Calculated properties

When wurtzite H4NF (shear strain of +6.75% between the [1-100] and [0001] directions) is calculated with GGA-PBEsol, the calculated Eg^dir is 6.549 eV.

When Li2TaSbO6 [No. 146] (pressure: 3 GPa) is calculated with HSE06@PBE, the calculated Eg^dir is 5.238 eV.

We ran GGA-PBEsol on In3ScN4 [P-43m] and found that its calculated Eg^dir is 1.016 eV.

When ordered In0.75Ga0.25N [No. 156] ((10-10)-plane biaxial strain: +3.6%, cell clamped out of plane) is calculated with LAK (remark: doubtful: the gap is so narrow that the bands may be crossed or inverted), the calculated Eg^dir is 0.059 eV.

When CdS [P63mc] is calculated with GGA-PBEsol, the calculated Eg^dir is 1.026 eV. Experimentally, CdS (sphalerite, F-43m) has a band gap of 2.42 eV (298 K).

We ran WC on HgTe [No. 154] (uniaxial strain ∥ [1-100]: -2.25%) and found that its calculated Eg^dir is 0.537 eV. Experimentally, unstrained HgTe (F-43m) has a band gap of 0 eV (a semimetal, at an unstated temperature).

When Ga2ScAlO6 [P1] is calculated with PBE0+D3(BJ)-ATM, the calculated Eg^dir is 5.824 eV.

When ordered Ba0.5Sr0.5TiO3 [No. 160] (-1.6% (0001) biaxial strain) is calculated with GGA-PBE, the calculated Eg^dir is 2.254 eV. Measurements on Ba0.5Sr0.5TiO3 (alloy, Pm-3m) find a smallest direct gap of 3.96 eV (film, optical transmittance).